crystal; space group; case; theory; result; experiment
GaCu4Zr; F-43m, No. 216; -; PET-OMat-S (machine-learned potential); lowest zone-center optical phonon frequency (negative if imaginary) 76.62 cm-1; -
PbSr4S5; I4/m, No. 87; -; HSE06 hybrid DFT; theoretical lowest direct bandgap 3.069 eV; -
WAs; P6_3/mmc, No. 194; -; mBEEF; mean density of states in a window of roughly ±0.2 eV centred on E_F 0.641 states/eV per atom; -
orthorhombic palladium monosilicide; -; external pressure of 4.5 GPa; optPBE-vdW; volume 15 A^3/atom; PdSi (Pnma) at ambient pressure: volume 14.65 Å³/atom (diffraction)